Calculated properties

When Li2PtSn [F-43m, No. 216] is calculated with vdW-DF2 (remark: without LO-TO splitting), the highest zone-center phonon frequency is 316 cm-1.
When LiGaSi2O6 [C222, No. 21] (cell parameters taken from LiAlSi2O6) is calculated with PBEsol, the calculated band gap is 4.53 eV.
When KLi2Sb [Fm-3m, No. 225] is calculated with PBEsol, the formation energy is -0.52 eV/atom.
When TiMnIrSn [F-43m, No. 216] is calculated with PBEsol, the volume is 14.6 Å³/atom.
We ran PET-OMAD-S (machine-learned potential) on Zr2TiGeO8 [C222, No. 21] and found that its mean lattice thermal conductivity at 300 K is 4.839 W/(m K) and its mean lattice thermal conductivity at 300 K with a single isotope of each element is 4.856 W/(m K).
When beryllium (Be) [P63/mmc, No. 194] is calculated with CHGNet 0.3.0 (machine-learned potential), the volume is 8.1 Å³/atom. Measurements on it find a volume of 8.11 Å³/atom (diffraction).
We ran PBEsol on iron disilicide (FeSi2) [P4/mmm, No. 123] (-1% [001] uniaxial strain) and found that its volume is 12.3 Å³/atom. In experiments on unstrained FeSi2 (P4/mmm), the volume is 12.88 Å³/atom (diffraction).
When Co4HfNbSi4 [Cmmm, No. 65] (uniaxial ε_[100] = +2.4%, ε⊥ = 0) is calculated with optB86b-vdW, the density of states within about 0.2 eV of the Fermi level is 0.537 states/eV per atom.